Calculated properties

DFT (PBE) gives Ag2AlO4Sc [P-6m2, hexagonal] a calculated smallest direct gap of 2.113 eV. DFT (LDA) predicts that PtSe4Sn [P-3m1, trigonal] ((0001) biaxial strain, ε_∥ = -1.5%, ε_⊥ = 0) has a density of states within about 0.2 eV of the Fermi level of 0.169 states/eV per atom. hybrid DFT (HSE06) predicts that Sc2Al3B3N8 [Pm] has a calculated smallest direct gap of 3.530 eV. DFT (PBEsol) predicts that NbO6Sr2Ti [P4/mmm, tetragonal] (biaxially strained by +3% in the (001) plane) has a volume of 13.0 Å³/atom. HSE06@PBE predicts that ordered W0.5Mo0.5Te2 [P-6m2, hexagonal] (biaxially strained by -1.6% in the (0001) plane) has a calculated smallest direct gap of 1.617 eV. DFT (PBE) predicts that Pb2Ga2Te5 [Cm] has a density of states within about 0.2 eV of the Fermi level of 0.165 states/eV per atom. DFT (PBEsol) gives Na4Mg2SeS3 [Fmm2] (+1.5% uniaxial strain along [010]) a lowest optical phonon at the zone centre (negative if imaginary) of 99.50 cm⁻¹, a mean electronic relative permittivity of 3.614 and a long-wavelength refractive index (mean over directions) of 1.901. DFT (r2SCAN) gives NiCuAl2 [P4/mmm] a lowest optical phonon at the zone centre (negative if imaginary) of 156.6 cm⁻¹. PET-OMat-S (machine-learned potential) predicts that AgCu2Sn [F-43m, cubic] (remark: without LO-TO splitting) has a highest zone-center phonon of 154 cm-1. EAM (force field) gives FePt2Ni9 [Cmmm] (+1.5% biaxial strain in the (001) plane) a volume of 11.3 Å³/atom. DFT (PBEsol) predicts that AsBGaSb [Pmm2, orthorhombic] (remark: without LO-TO splitting) has a highest zone-center phonon of 561 cm-1. DFT (PBEsol) predicts that Cr2HfN4W [P3m1, trigonal] (remark: doubtful) has a lattice constant a of 2.811 Å, a lattice constant c of 21.85 Å, a density of 11.60 g/cm³, a mean distance to the nearest neighbour of 2.082 Å, a shortest distance from Cr to its first shell of neighbours of 2.009 Å and a longest distance from Cr to its first shell of neighbours of 2.114 Å. DFT (PBEsol) gives CuSe [F-43m, cubic] an elastic constant C44 of 16.17 GPa, a Poisson's ratio (Hill average) of 0.440, a longitudinal speed of sound in a polycrystal of 3.957 km/s, a transverse speed of sound in a polycrystal of 1.294 km/s and an elastic Debye temperature of 162.2 K. LDA (VWN) gives a sheet of CrSe2 (+4% uniaxial strain in its plane, at right angles to a shortest lattice vector, other dimensions held) a calculated band gap of 0.00 eV. DFT (PBEsol) gives ErNi2Si2 [I4/mmm, tetragonal] a volume of 14.5 Å³/atom. In experiments on it, the volume is 14.84 Å³/atom (295 K, diffraction). HSE06@PBE predicts that AlGa2Sb3 [Imm2, orthorhombic] (uniaxially strained by -2% along [100]) (remark: doubtful: the k-mesh, or the interpolation on it, may be too coarse) has a calculated smallest direct gap of 1.172 eV. DFT (PBEsol) gives Zr2Fe3Ge [P63/mmc] (spins alternating (0001) planes) a density of states within about 0.4 eV of the Fermi level of 0.763 states/eV per atom and a largest spin moment on one atom of 1.669 μB. rSCAN gives CoNi2Sn6 [Immm] (remark: doubtful: it includes the strain energy of another functional's geometry) a formation energy of -0.09 eV/atom. PET-OMat-S (machine-learned potential) gives CuMgO2 [P-6m2, hexagonal] (biaxially strained by -1% in the (0001) plane) an energy relative to the unstrained cell of 1.417 meV/atom and a mean in-plane stress, positive in tension of -2.134 GPa. rev-vdW-DF2 predicts that rock-salt SiC [Fm-3m] has a density of states within about 0.2 eV of the Fermi level of 0.147 states/eV per atom and an energy relative to the R-3m structure of -19.83 meV/atom. MACE-MPA-0 (machine-learned potential) predicts that Ba4Te3Se [Pm-3m] (remark: without LO-TO splitting) has a highest zone-center phonon of 101 cm-1. HSE06@PBE gives Cs2SnZnBr6 [I4/m] a calculated band gap of 1.83 eV. AM05 predicts that Ba2LaNbO6 [C2/m, monoclinic] (biaxially strained by -1.5% in the (010) plane) has a calculated smallest direct gap of 3.199 eV. mBJ predicts that ordered YSc0.5Ga0.5N2 [R-3m, rhombohedral] (uniaxially strained by -1.5% along [1-100]) has a hole mass (harmonic mean over directions) of 0.712 m_e.